tetragonal Pt2MnGa in No. 139; GGA-PBE; net spin moment 0.0 Bohr magnetons per atom
monoclinic RuOF3 in No. 9; r²SCAN; mass per unit volume 4.72 g/cm^3; energy relative to competing phases -25 meV per atom; crystal binding energy relative to isolated atoms 4.06 eV per atom
CuMnP2Se6 in C2; r2SCAN+rVV10; enthalpy of formation -0.3 eV per atom
monoclinic NiNbO4 in No. 12; r2SCAN+U; net spin moment 0.2 Bohr magnetons per atom
C14 WBe2; r²SCAN; bulk modulus 228 GPa
La2Y4O9 in C2/m; r²SCAN; average volume per atom 15 Å³ per atom
monoclinic LiCr2O4 in No. 10; r²SCAN; net spin moment 0.7 Bohr magnetons per atom
monoclinic BaSrBeP2 in No. 12; HSE; calculated electronic band gap 1.4 eV
cubic CsRbPt in No. 216; r2SCAN+rVV10; mass per unit volume 5.60 g/cm^3; energy relative to competing phases 100 meV per atom; crystal binding energy relative to isolated atoms 2.59 eV per atom
monoclinic Rb2PaF7 in No. 15; r²SCAN; average volume per atom 17 Å³ per atom; vs experiment: volume 16.35 Å³/atom (100 K, diffraction)
Pt2HfIn in P63/mmc; r²SCAN; average volume per atom 19 Å³ per atom
trigonal Li2TiO3 in No. 151; G0W0@r2SCAN; min. Eg^dir (G0W0, r2SCAN start) 4.76 eV; ΔEg (direct minus fundamental, G0W0 from r²SCAN) 0.17 eV
LiFe3CoSi5 in Cm; r²SCAN; calculated electronic band gap 0.0 eV
monoclinic Bi2MnO3F3 in No. 9; r2SCAN+rVV10; enthalpy of formation -2.2 eV per atom
monoclinic Pb2ZnF6 in No. 8; HSE; calculated electronic band gap 6.0 eV
CsV2OS2 in P4/mmm; r²SCAN; largest atom-resolved magnetic moment 1.61 μB; Js 0.00 T; Fermi-level spin polarization magnitude 0.0 %; energy gain of the FM state over the most stable alternative spin configuration -219 meV per magnetic atom